crystal & space group & system & observed & method & remark & result \\
\hline
tetragonal LaCuOSe (100) surface & #129 & thickness t = 6.0 Å & - & PBE+U+D3 & - & CBM depth below vacuum 2.04 eV \\
TiSn$_2$Se$_6$ & - & iodine on the selenium site (next to 3 Sn) in a sheet, site fraction 1/18 & - & DFT (PBE) & doubtful & workfunction 5.51 eV \\
orthorhombic Na$_2$LiN$_3$O$_6$ & #44 & - & - & DFT (PBEsol) & - & bulk elastic modulus 30 GPa \\
herzenbergite (SnS) & - & (010) slab, thickness t = 8.1 Å & bulk SnS (orthorhombic (GeS-type, Pnma)): band gap = 1.16 eV (single crystal, 20 K, x-polarised optical absorption) & WC & - & computed E$_g$ 1.04 eV \\
Nb (111) surface & - & thickness t = 17.9 Å & work function = 4.36 eV (bcc, single crystal, (111) face) & DFT (PBEsol) & - & workfunction 3.94 eV \\
Ta2NbN3 & Imm2 & - & - & PW91 & - & electronic DOS in a window of about ±0.4 eV centered on the Fermi energy 0.118 states/eV per atom \\
monoclinic TaMoS$_2$Se$_2$ & #6 & - & - & rev-vdW-DF2 & doubtful: it includes the strain energy of another functional's geometry & formation energy -0.91 eV atom⁻¹ \\
Ge2BiSbTe5 & R3m & - & - & DFT (LDA) & - & C$_{13}$ 22.39 GPa; C$_{33}$ 53.90 GPa; C$_{44}$ 14.25 GPa \\
trigonal Sn$_2$SiGe$_3$ & #156 & - & - & PET-OMat-S (machine-learned potential) & without LO-TO splitting & highest Γ-point phonon frequency 358 cm^-1 \\
ordered Cd$_{0.5}$Hg$_{0.5}$Te & - & (11$\bar{2}$0)-oriented film, t$_{film}$ ≈ 7 Å, surface ∥ parent {110}_cubic, outermost Te → Se & - & HSE06@PBE & - & computed E$_g$ 1.32 eV \\
tetragonal V$_4$Zn$_5$ & #139 & indium on the zinc site (8-fold site), In doping level: 10% & - & vdW-DF2 & doubtful: the average over energy may be far from the value at the Fermi level itself, and can even change the other way & electronic DOS in a window of about ±0.4 eV centered on the Fermi energy 0.620 states/eV per atom \\
In2AlNAs2 & Imm2 & - & - & DFT (r2SCAN) & - & electronic DOS in a window of about ±0.2 eV centered on the Fermi energy 0.048 states/eV per atom \\
orthorhombic ZnAuGe$_2$ (100) surface & #31 & thickness t = 4.0 Å & - & DFT (PBE) & - & workfunction 4.15 eV \\
α-quartz SiO2 & P3221 & N substituting for O, 1 in 18 & - & DFT (PBE) & - & substitution energy 5.20 eV \\
sodalite-type Ca$_4$Al$_6$O$_{13}$ & - & nitrogen on the oxygen site (3-fold site), N doping level: 3.85% & - & DFT (PBEsol) & - & unit-cell parameter a 8.805 Å; ⟨d⟩ from the doped site to its 2 NNs 1.861 Å; volume change per atom 0.392 % \\
MgZnSe2 & P63mc & (10-10) surface, 7.2 Å film & - & AM05 & - & CBM depth below vacuum 3.99 eV \\
orthorhombic Lu$_2$In$_3$N$_5$ (010) surface & #71 & thickness t = 9.5 Å & - & optB88-vdW & - & VBM depth below vacuum 4.14 eV \\
SnGe2SiO8 & Pm & - & - & DFT (r2SCAN) & - & hole effective mass (harmonic mean over directions) 1.369 m₀ \\
trigonal Ge$_3$C (11$\bar{2}$0) surface & #156 & thickness t = 5.4 Å & - & DFT (PBEsol) & - & mean nearest-neighbour distance 2.046 Å; separation of the film's two opposite outermost atomic planes 4.866 Å; minimum atomic pair distance r$_{min}$ 1.498 Å \\
trigonal CdSiCTe & #156 & boron on the silicon site, site fraction 1/9 & - & DFT (PBEsol) & - & electronic DOS in a window of about ±0.4 eV centered on the Fermi energy 0.230 states/eV per atom \\
WMo & Cmmm & - & - & DFT (PBEsol) & - & electronic DOS in a window of about ±0.2 eV centered on the Fermi energy 0.539 states/eV per atom; average Fermi velocity 7.775 10⁵ m/s \\
cubic NiH (110) surface & #225 & thickness t = 11.7 Å & - & DFT (r2SCAN) & - & surface energy γ 1.77 J m-2 \\
orthorhombic TiNbO$_4$ (010) surface & #65 & thickness t = 10.0 Å & - & DFT (LDA) & - & workfunction 4.38 eV \\
rock-salt BaSe (110) surface & - & thickness t = 11.6 Å & - & DFT (PBEsol) & - & surface energy γ 0.67 J m-2 \\